Simulation summary

orthorhombic FePdPtAu5 (Pmm2) was studied in EAM (force field) (remark: not the ground state), where its volume equals 16 Å³/atom.

orthorhombic Zn5Ir6Al (Immm) was studied in r2SCAN+D3(BJ)-ATM, where its volume equals 13 Å³/atom.

Within DFT (r2SCAN), trigonal Ba3Mg2Cu2Sb4 (P-3m1) is found to have a volume of 31 Å³/atom.

Within EAM (force field), hexagonal MoPt7 (P-6m2) is found to have a volume of 15 Å³/atom.

orthorhombic Ca8Pd6CuAg (Fmm2) (under biaxial strain of -1.5% in the (100) plane) was studied in CHGNet 0.3.0 (machine-learned potential), where its volume equals 24 Å³/atom.

Experiment gives ScGa (Cmcm) a volume of 19.98 Å³/atom (diffraction). orthorhombic ScGa (Pnma) was studied in r2SCAN-L, where its volume equals 20 Å³/atom.

Within DFT (r2SCAN), rhombohedral Sn3Te2Se (R32) is found to have a volume of 30 Å³/atom.

orthorhombic La3Pd4Cu4 (Immm) (+0.5% strain applied along the [100] axis) was studied in hybrid DFT (HSE06), where its volume equals 20 Å³/atom.

Experiment gives NbCoSn (F-43m) a volume of 17.53 Å³/atom (diffraction). hexagonal NbCoSn (P-62m) was studied in SevenNet-0 (machine-learned potential) (remark: doubtful: it relaxed to a cell whose proportions differ from the given one's by over 8%), where its volume equals 16 Å³/atom.

cubic Ti7Te (Fm-3m) was studied in SevenNet-0 (machine-learned potential), where its volume equals 18 Å³/atom.

Within rev-vdW-DF2, V3SSe5 (Cm) is found to have a volume of 19 Å³/atom.

MgZrF6 (P4/mmm) (+2.4% biaxial strain in the (001) plane) was studied in OFR2, where its volume equals 17 Å³/atom.